Calculations on AlHfPd2 in P4/mmm with WC yield a density of states N(E) averaged over approximately EF ± 0.2 eV of 0.673 states/eV per atom and an avg. Fermi velocity vF of 4.580 10⁵ m/s.
With r²SCAN, we obtain for CoPt₂Fe₂ in I4mm a density of states N(E) averaged over approximately EF ± 0.2 eV of 0.496 states/eV per atom, a DOS spin polarization near EF of -53.87 % and a largest single-site spin moment (m_max) of 3.341 μ_B.
Calculations on Bi₂O₂Te in I4/mmm (-0.8% biaxial strain in the (001) plane) with TM yield a density of states N(E) averaged over approximately EF ± 0.2 eV of 0.044 states/eV per atom, an E_strain of 1.590 meV atom⁻¹ and a ⟨σ∥⟩ (tension positive) of -1.410 GPa.
Calculations on ordered Hf₀.₅Ti₀.₅NiW in Imm2 with WC yield a density of states N(E) averaged over approximately EF ± 0.2 eV of 1.241 states/eV per atom.
With WC, we obtain for Ti₃Ir₂CuGa₂Al in Amm2 a density of states N(E) averaged over approximately EF ± 0.2 eV of 0.439 states/eV per atom.
Calculations on Cu₂IrHg in P4/mmm with optB88-vdW yield a density of states N(E) averaged over approximately EF ± 0.2 eV of 0.546 states/eV per atom and an avg. Fermi velocity vF of 4.534 10⁵ m/s.
With TM, we obtain for Zr₂AgZn in Pmm2 a density of states N(E) averaged over approximately EF ± 0.2 eV of 0.840 states/eV per atom and an avg. Fermi velocity vF of 3.312 10⁵ m/s.
With HISS+SOC, we obtain for AgLaZnIn2 in I-4m2 a density of states N(E) averaged over approximately EF ± 0.2 eV of 0.340 states/eV per atom.
With BLYP, we obtain for SrCaPtCu in F4̄3m (on the lattice of SrCaPtAu) a density of states N(E) averaged over approximately EF ± 0.2 eV of 0.538 states/eV per atom and an avg. Fermi velocity vF of 5.870 10⁵ m/s.
Calculations on HfV2C2N in P3m1 (on the lattice of HfTi2C2N) with TPSS yield a density of states N(E) averaged over approximately EF ± 0.2 eV of 0.413 states/eV per atom.
With LDA, we obtain for Sr₂Au₃Ge in R3̄m (+0.75% biaxial strain in the (0001) plane) a density of states N(E) averaged over approximately EF ± 0.2 eV of 0.408 states/eV per atom.
With r²SCAN, we obtain for Rh₂CuAl₅ in Pm a density of states N(E) averaged over approximately EF ± 0.2 eV of 0.258 states/eV per atom.
With HISS, we obtain for CoPt₄Ni in P4/mmm a density of states N(E) averaged over approximately EF ± 0.2 eV of 0.315 states/eV per atom, a DOS spin polarization near EF of -13.77 % and a largest single-site spin moment (m_max) of 2.506 μ_B.
With rVV10, we obtain for ordered Hf₀.₅Ti₀.₅Se₂ in P2/m (+2% biaxial strain in the (100) plane) a density of states N(E) averaged over approximately EF ± 0.2 eV of 0.247 states/eV per atom, an E_strain of 6.916 meV atom⁻¹ and a ⟨σ∥⟩ (tension positive) of 2.297 GPa.
With PBEsol, we obtain for tetragonal Heusler Rh₂CoSb a density of states N(E) averaged over approximately EF ± 0.2 eV of 0.559 states/eV per atom, an avg. Fermi velocity vF of 3.739 10⁵ m/s, a DOS spin polarization near EF of -25.06 % and a largest single-site spin moment (m_max) of 1.605 μ_B. Experimentally, it has an ordered moment of 1.95 μB (single crystal, for Co, 25 K, XMCD sum rules).
Calculations on Sc₂IrCo in Fm3̄m with r²SCAN yield a density of states N(E) averaged over approximately EF ± 0.2 eV of 0.346 states/eV per atom, an avg. Fermi velocity vF of 5.248 10⁵ m/s, a DOS spin polarization near EF of 12.67 % and a largest single-site spin moment (m_max) of 1.307 μ_B.
Calculations on ScPdAg in I4mm (on the lattice of ScAuAg) with HISS yield a density of states N(E) averaged over approximately EF ± 0.2 eV of 0.486 states/eV per atom and an avg. Fermi velocity vF of 5.482 10⁵ m/s.
Calculations on Mg₃Hf₄Zr₂ in P1̄ (at 3 GPa) with HISS yield a density of states N(E) averaged over approximately EF ± 0.2 eV of 0.370 states/eV per atom.
With PBEsol+SOC, we obtain for Co2PdPt5 in I4/mmm (+2.4% uniaxial strain along [001]) a density of states N(E) averaged over approximately EF ± 0.2 eV of 1.472 states/eV per atom, a largest single-site spin moment (m_max) of 1.943 μ_B and a highest atom-resolved orbital moment mL in absolute value of 0.094 μ_B.
Calculations on beta-NiAl (+2% uniaxial strain along [110], other dimensions held) with PBEsol yield a density of states N(E) averaged over approximately EF ± 0.2 eV of 0.423 states/eV per atom, an avg. Fermi velocity vF of 6.901 10⁵ m/s, an E_strain of 4.640 meV atom⁻¹ and a σ (uniaxial, tension positive) of 6.118 GPa.
Calculations on LiZr₃ in Pmmn with SCAN yield a density of states N(E) averaged over approximately EF ± 0.2 eV of 0.998 states/eV per atom.
Calculations on Ca2O2Cl3 in C2/m (-1% uniaxial strain along [100]) with AM05 yield a density of states N(E) averaged over approximately EF ± 0.2 eV of 0.654 states/eV per atom.
Calculations on ordered ZnSe₀.₅Te₀.₅ in R3̄m (on the lattice of Sn2SeTe) with HSE06 yield a density of states N(E) averaged over approximately EF ± 0.2 eV of 0.799 states/eV per atom.
With HSE06, we obtain for Hf₃Zn₂In in P4/mmm (+1% uniaxial strain along [001], other dimensions held) a density of states N(E) averaged over approximately EF ± 0.2 eV of 0.626 states/eV per atom, an E_strain of 0.978 meV atom⁻¹ and a σ (uniaxial, tension positive) of 1.506 GPa.
Calculations on ScTi₄Cu in P4/mmm with r²SCAN yield a density of states N(E) averaged over approximately EF ± 0.2 eV of 0.774 states/eV per atom, a free-carrier plasma energy averaged over all directions of 2.943 eV, a ħω_p,ab of 3.106 eV, a c-axis unscreened plasma energy of 2.586 eV, a (ρλ)_avg over directions of 17.43 10⁻¹⁶ Ω m² and a (ρλ)_ab of 15.31 10⁻¹⁶ Ω m².
With LDA, we obtain for YC in Cmcm (on the lattice of YB) a density of states N(E) averaged over approximately EF ± 0.2 eV of 0.484 states/eV per atom and an avg. Fermi velocity vF of 4.440 10⁵ m/s.
Calculations on NiTeSe₄ in P1̄ with rVV10 yield a density of states N(E) averaged over approximately EF ± 0.2 eV of 0.549 states/eV per atom.
Calculations on LiPdGa2 in Fm-3m with SG4 yield a density of states N(E) averaged over approximately EF ± 0.2 eV of 0.222 states/eV per atom, an avg. Fermi velocity vF of 10.73 10⁵ m/s, a free-carrier plasma energy averaged over all directions of 7.087 eV and a (ρλ)_avg over directions of 11.36 10⁻¹⁶ Ω m².
Calculations on As₄Te₃ in R3̄m (at 1.5 GPa) with r²SCAN+rVV10 yield a density of states N(E) averaged over approximately EF ± 0.2 eV of 0.098 states/eV per atom.
Calculations on Ti₄CN₂O in P2/m with HSE06 yield a density of states N(E) averaged over approximately EF ± 0.2 eV of 0.304 states/eV per atom.
With OFR2, we obtain for NbTa2Ge2Si4 in C222 a density of states N(E) averaged over approximately EF ± 0.2 eV of 0.361 states/eV per atom.
Calculations on TiCoAgCu in F-43m with MS-PBEl yield a density of states N(E) averaged over approximately EF ± 0.2 eV of 0.516 states/eV per atom, an avg. Fermi velocity vF of 3.824 10⁵ m/s, a DOS spin polarization near EF of 31.58 % and a largest single-site spin moment (m_max) of 1.605 μ_B.